Calculated properties

ordered Ga₀.₅Al₀.₅As₀.₇₅Sb₀.₂₅ (#6), at the lattice parameters of Ga₂Al₂P₃Sb by hybrid DFT (HSE06) => computed Eg (direct) 1.363 eV
Sr2RuNbO6 (P4/mmm) by DFT (r2SCAN) => DOS near EF (about ±0.2 eV) 0.187 states/eV per atom, maximum atom-resolved spin moment 0.925 Bohr magnetons
LiYSi₂O₆ (#123), 4 GPa by DFT (PBEsol) => single-crystal elastic constant C33 383.1 GPa, single-crystal elastic constant C44 176.0 GPa
ordered CdTe₀.₇₅Se₀.₂₅ (#160) by PET-OMat-S (machine-learned potential) => bulk elastic modulus 38 GPa
ordered K₀.₅Li₀.₅TaO₃ (#5) by DFT (PBEsol) (remark: doubtful) => electron effective mass m* 2.15 m_0
rhombohedral molybdenum disulfide, +1% isotropic strain within the (0001) plane by DFT (LDA) => computed band gap 0.66 eV
MnPdCo₂ (#99) by DFT (PBE) => magnetization M 1.75 μB per atom
Bi₂CdS₄ (#122), 4 GPa by DFT (PBE) => atomic volume 24.6 Å3/atom
ordered In₀.₅Al₀.₅BN₂ (#156) by DFT (PBEsol) => bulk elastic modulus 216 GPa
Ru₂CoAl₃ (#47) by DFT (r2SCAN) (remark: doubtful: it includes the strain energy of another functional's geometry) => formation energy from the elements -0.67 eV per atom
ordered Ge₀.₅Sn₀.₅S₁.₅Se₀.₅ (#156) by PET-OMAD-S+D3(BJ) (machine-learned potential) => single-crystal elastic constant C44 16.12 GPa
lithium tetrachloroaluminate (LiAlCl₄), atomically thin sheet by DFT (PBEsol) => electron affinity χ 2.94 eV
BaNiSTe (#25) by DFT (r2SCAN) (remark: doubtful: it includes the strain energy of another functional's geometry) => formation energy from the elements -1.14 eV per atom
KLaTi2O6 (Amm2), at 8 GPa by DFT (PBEsol) => computed Eg (direct) 2.094 eV
Al₂Cu (#139), 9 GPa by SevenNet-l3i5 (machine-learned potential) => atomic volume 13.4 Å3/atom [observed: Al2Cu (I4/mcm) at ambient pressure: volume = 14.96 Å³/atom (diffraction)]
Sr₂SiCO₆ (#155) by DFT (PBE) => softest optical mode frequency at q = 0 (negative if unstable) 81.74 cm-1
ordered In₀.₅Ga₀.₅Sb (#156) by DFT (PBE) (remark: doubtful) => DOS near EF (about ±0.2 eV) 0.025 states/eV per atom
ordered In₀.₂₅Ga₀.₇₅S (#156) by PBE+D3(BJ) => lattice parameter a 3.653 Å, unit-cell edge length c 15.65 Å, ρ_calc 4.153 g/cc, mean nearest-neighbour (NN) spacing 2.392 Å
cubic zinc telluride, +1% isotropic strain within the (001) plane by DFT (PBEsol) => atomic volume 28.0 Å3/atom [observed: unstrained ZnTe (F-43m): volume = 28.22 Å³/atom (diffraction)]
TaMoS₄ (#187), +2% isotropic strain within the (0001) plane by PBE+D3(BJ) => DOS near EF (about ±0.2 eV) 0.400 states/eV per atom, E(ε) − E(0) 11.13 meV/atom, average in-plane stress (tensile positive) 5.045 GPa
Cd₃In (#221) by DFT (PBE) => atomic volume 23.9 Å3/atom
LiAgTa2O6 (R32), +3% biaxial strain in the (0001) plane by DFT (PBEsol) => E(ε) − E(0) 13.95 meV/atom, average in-plane stress (tensile positive) 6.473 GPa
Cu4GaNbO8 (I-4m2) by AM05 => magnetization M 0.25 μB per atom
ordered In₀.₁₂₅Ga₀.₈₇₅P₀.₁₂₅As₀.₈₇₅ (#8) by PBE+D4 => computed Eg (direct) 0.173 eV